DFT results

At the DFT (PBEsol) level, hexagonal CuS in No. 186 (remark: without LO-TO splitting) shows a maximum zone-center phonon frequency (no LO-TO splitting) of 333 cm^-1. As measured, CuS (hexagonal covellite, P63/mmc) has a highest zone-centre phonon of 471 cm⁻¹ (film, Raman spectroscopy).